formula & symmetry & system & functional & computed band gap [eV] & measured \\
\hline
TaMo2 & P6_3/mmc & at the lattice parameters of TaCr2 & HSE06 & 0.00 & - \\
Rb3NbO4 & I-42m & +3% biaxial strain in the (100) plane & GW (G₀W₀@PBEsol) & 4.95 & - \\
Ba2SnTiO6 & Fm-3m & - & HSE06 & 4.45 & - \\
ordered In0.25Ga0.75N & R3m & applied [0001]–[1-100] shear of +4.5% & PBEsol+D3 & 0.59 & In0.25Ga0.75N (alloy, P63mc): band gap 2.55 eV (film, 105 nm, 295 K, optical transmission) \\
KLiCrO4 & I-4 & -1% biaxial strain in the (001) plane & HSE03 & 4.31 & - \\
W2ReSSe5 & Cm & (001) plane strained biaxially by -3% & r2SCAN+rVV10 & 0.00 & - \\
CuAuSn6 & R-3 & - & HSE06 & 0.00 & - \\
MnNi3Ga2 & P-3m1 & spin spiral, turn angle 120° & AM05 & 0.00 & - \\